PBE0+D3(BJ) run on BaZrO3 in P63/mmc finished: theoretical largest gap near E_F = 5.451 eV, theoretical HOMO-LUMO gap = 5.451 eV [measured: BaZrO3 (Pm-3m): optical gap 4.76 eV (assuming an indirect gap, at an unstated temperature, from a Tauc plot of transmission, on a single crystal)]